DFT results

alpha′-NaV2O5; LDA; net magnetization: 0.00 μ_B/atom
V2GeC (P63/mmc); rVV10; net magnetization: 0.00 μ_B/atom
orthorhombic perovskite NaOsO3; AM05 (remark: in its own antiferromagnetic order); net magnetization: 0.00 μ_B/atom
calcite-type vanadium borate; r2SCAN+D4; net magnetization: 0.40 μ_B/atom; vs observed: saturation moment per atom 0.362 μB (single crystal, static magnetisation)